rutile GeO2(001) surface, film thickness 7.3 Å
functional: GGA-PBE
ionization potential (IP): 7.1 eV

MgCdZn2O4(11-20) surface in P3m1, #156, film thickness 5.0 Å
functional: GGA-PBE
ionization potential (IP): 5.7 eV

Al2O3, (0001) film, about 9 Å thick
functional: HSE06@PBE
ionization potential (IP): 7.9 eV

CdMgTe2(11-20) surface in P3m1, #156, film thickness 7.0 Å
functional: GGA-PBE
ionization potential (IP): 5.6 eV

GeSb2Se4, two-dimensional structure
functional: r²SCAN
remark: doubtful
ionization potential (IP): 4.9 eV

corundum-type Ga2O3(0001) surface, film thickness 4.5 Å
functional: HSE06@PBE
ionization potential (IP): 7.4 eV

wurtzite AlSb(11-20) surface, film thickness 4.4 Å
functional: GGA-PBEsol
ionization potential (IP): 5.4 eV
observed: AlSb (phase not stated): ionisation energy 5.22 eV (photothreshold)

InP, thin (110)-oriented layer, about 10 Å thick, with arsenic in place of the outermost phosphorus
functional: HSE06@PBE
ionization potential (IP): 5.3 eV

rock-salt SrO(001) surface, film thickness 12.8 Å
functional: PBE+D4
ionization potential (IP): 3.5 eV

alpha-Sn(001) surface, film thickness: 5.0 Å, termination: H
functional: LDA
ionization potential (IP): 5.6 eV

HgGeNAs(11-20) surface in P3m1, #156, film thickness 5.8 Å
functional: GGA-PBE
ionization potential (IP): 4.8 eV

AuGaTe2(11-20) surface in P3m1, #156, film thickness 6.6 Å
functional: LDA
ionization potential (IP): 5.3 eV

Bi2Sb2SeSTe4, two-dimensional structure
functional: PBEsol+D3
remark: doubtful
ionization potential (IP): 5.8 eV

zinc-blende HgTe(110) surface, film thickness 6.9 Å
functional: GGA-PBEsol
ionization potential (IP): 4.9 eV
observed: HgTe (F-43m): ionisation energy 5.5 eV (photoelectric threshold)

SnGeO4(010) surface in P21212, #18, film thickness 7.7 Å
functional: GGA-PBE
ionization potential (IP): 7.4 eV

zinc-blende SiGe(110) surface, film thickness: 15.7 Å, termination: H
functional: HSE06@PBE
ionization potential (IP): 4.8 eV

Na2PtH6(110) surface in Fm-3m, #225, film thickness 5.1 Å
functional: HSE06@PBE
ionization potential (IP): 6.8 eV

orpiment (As2S3) in P21/c, #14, two-dimensional structure, number of layers: 2
functional: LDA
ionization potential (IP): 6.0 eV

Ga3PSb2 in Imm2, (010) surface, 12.7 Å film
functional: GGA-PBE
ionization potential (IP): 4.5 eV

Sc2S2Se(100) surface in I-4m2, #119, film thickness 5.7 Å
functional: r²SCAN
ionization potential (IP): 5.5 eV

zinc-blende ZnS(110) surface in F-43m, #216, film thickness 17.1 Å
functional: HSE06@PBE
ionization potential (IP): 6.9 eV
observed: ionisation energy 7.5 eV ((110) face, photoemission)

LaCuNCl(11-20) surface in R3m, #160, film thickness 8.0 Å
functional: PW91
ionization potential (IP): 3.4 eV

CaCd2P2 in P-3m1, (11-20) surface, 8.6 Å film
functional: GGA-PBE
ionization potential (IP): 4.4 eV

TiGeO4 in P21/c, (001) surface, 7.4 Å film
functional: TPSS
ionization potential (IP): 6.6 eV